Simulation summary

At the GGA-PBEsol level, TaNbMo (P3m1, no. 156) shows a volume of 16.7 Å³/atom.
Experimentally, BN (F-43m) has a Poisson's ratio of 0.12 (single crystal, dense-aggregate value from single-crystal elastic constants). Experimentally, BN (zinc blende, F-43m) at ambient pressure has a longitudinal speed of sound of 16420 m/s, or 16.42 km/s (average calculated from measured elastic moduli). Experimentally, BN (zincblende, F-43m) at ambient pressure has a transverse speed of sound of 10780 m/s, or 10.78 km/s (orientational average, from measured elastic moduli) and a Debye temperature of 1700 K (derived from infrared spectrum, infrared spectroscopy). At the GGA-PBEsol level, BN (F-43m) (at 2 GPa) shows a Poisson's ratio (Voigt–Reuss–Hill average) of 0.126, an aggregate compressional wave velocity V_P of 16.10 km s⁻¹, a polycrystalline shear wave velocity of 10.54 km s⁻¹ and a θ_D^el of 1909 K.